Computed values

L12 Ni$_{3}$Ge | PBEsol | lattice constant a: 3.528 Å | density: 9.402 g/cm³ | mean distance to the nearest neighbour: 2.495 Å; vs measured: a = 3.574 Å (polycrystal, powder X-ray diffraction)
Zr$_{3}$Ni$_{5}$Si$_{8}$ in No. 25, at 2 GPa | PBE | lattice constant a: 3.867 Å | lattice constant b: 6.884 Å | lattice constant c: 8.350 Å | density: 5.916 g/cm³ | mean distance to the nearest neighbour: 2.452 Å | mean distance from the Ni site to its first shell of neighbours: 2.594 Å